DFT results

According to PBE, magnesium tin nitride [P3m1, no. 156] has a cell volume per atom of 15 Å^3/atom.
At the WC level, CdSnCl4 [C2/m] (on the lattice of PbSnCl4) shows a calculated lowest direct band-gap energy E_dir of 2.931 eV.
At the PET-OMAD-S (machine-learned potential) level, In4Ga4Se6TeS [Amm2, no. 38] (+1% uniaxial deformation along [010]) shows a strain energy E_s of 0.264 meV atom⁻¹ and a longitudinal stress in uniaxial tension (+) or compression (−) of 0.308 GPa.
At the PBE0 level, Al2NP [P3m1] shows a calculated lowest direct band-gap energy E_dir of 0.829 eV.
According to CHGNet 0.3.0 (machine-learned potential), ScInO3 (scandium indium oxide) [P6_3/mmc, no. 194] ((10-10) biaxial strain, ε = +3%) has a strain energy E_s of 11.81 meV atom⁻¹ and an average in-plane normal stress (+ tensile, − compressive) of 4.702 GPa.
According to rev-vdW-DF2, SnIn2Te4 (tin indium telluride) [R-3m, no. 166] has a cell volume per atom of 32 Å^3/atom.
According to TPSS, ScIn3O6 (scandium indium oxide) [Cm, no. 8] (using the ScGa3O6 cell parameters) has a direction-averaged hole mass m_h (harmonic mean) of 1.548 mₑ.
According to PBEsol, Heusler MnRu2Si [Fm-3m, no. 225] has a formation energy of -0.5 eV per atom.
At the PBEsol level, MgZnSiO4 [Imma, no. 74] shows a formation energy of -2.5 eV per atom.
According to PBEsol, the La-Li-Ga compound LaLiGa3 [I-4m2, no. 119] (using the LaCuGa3 cell parameters) has a calculated VBM–CBM gap of 0.0 eV.
At the Stillinger-Weber (force field) level, Zn2STe [P-4m2] (-2% biaxial strain in the (001) plane) shows a strain energy E_s of 8.319 meV atom⁻¹ and an average in-plane normal stress (+ tensile, − compressive) of -2.842 GPa.
At the LDA level, Zr2InN MAX phase shows a calculated VBM–CBM gap of 0.0 eV.
According to PET-OMAD-S (machine-learned potential), cubic caesium antimonide [Fm-3m, no. 225] ((110) biaxial strain, ε = +0.8%) has a strain energy E_s of 0.234 meV atom⁻¹ and an average in-plane normal stress (+ tensile, − compressive) of 0.084 GPa.
At the PET-MAD-S 1.6+D3(BJ) (machine-learned potential) level, CsRbMg2I6 (cesium rubidium magnesium iodide) [P-6m2, no. 187] (remark: without LO-TO splitting) shows a highest Γ-point phonon frequency of 283 cm-1.
According to MACE-MPA-0 (machine-learned potential), AgCuSnSe3 [Cm] (-0.75% uniaxial strain along [100]) has a strain energy E_s of 0.229 meV atom⁻¹ and a longitudinal stress in uniaxial tension (+) or compression (−) of -0.374 GPa.
According to LDA, Ag3In3SnSb (silver indium tin antimonide) [Pm, no. 6] ((010) biaxial strain, ε = +1.2%) (remark: doubtful) has an average DOS within approximately ±0.2 eV of the Fermi level of 0.348 states/eV per atom.
According to PBEsol, CdCoO2 [R-3m] (+2.4% biaxial strain in the (0001) plane) (remark: doubtful: the average over energy may be far from the value at the Fermi level itself, and can even change the other way) has an average DOS within approximately ±0.2 eV of the Fermi level of 1.098 states/eV per atom.
At the LDA level, a 2D sheet of Sb2SeTe2 (remark: without LO-TO splitting) shows a highest Γ-point phonon frequency of 189 cm-1.
At the rSCAN level, the Fe-Co-Ni-Pt compound FeCoNiPt [P4/mmm, no. 123] shows a total magnetic moment per atom of 1.5 μB/atom. Experiment gives FeCoNiPt (alloy, Fm-3m) a saturation moment per atom of 1.452 μB (50 K, isothermal magnetization).
According to PBE, ZrWC (zirconium tungsten carbide) [P3m1, no. 156] has an average DOS within approximately ±0.2 eV of the Fermi level of 0.523 states/eV per atom and a Fermi velocity averaged over the Fermi surface of 2.054 10⁵ m/s.
At the PBE level, BiCoO2S [P4mm] (remark: doubtful) shows an average DOS within approximately ±0.2 eV of the Fermi level of 0.688 states/eV per atom.
At the PBEsol level, ordered Hf0.5Ti0.5N [P4/mmm, no. 123] shows a unit-cell parameter a of 3.095 Å, a unit cell dimension c of 4.362 Å, a mass per unit volume of 10.11 g/cm^3, a mean NN distance of 2.181 Å, a shortest center-to-vertex distance in the Hf coordination polyhedron of 2.181 Å and a d_max from Hf to its first coordination shell of 2.188 Å.
According to PBE, Cs2Pb2Cl3I3 [Pmm2, no. 25] has a unit-cell parameter a of 6.054 Å, a b lattice parameter of 8.558 Å, a unit cell dimension c of 8.718 Å, a mass per unit volume of 4.291 g/cm^3, a mean NN distance of 3.126 Å and a shortest center-to-vertex distance in the I coordination polyhedron of 3.096 Å.
According to r²SCAN, WNbS4 (tungsten niobium sulfide) [P-6m2, no. 187] has an average DOS within approximately ±0.2 eV of the Fermi level of 0.407 states/eV per atom.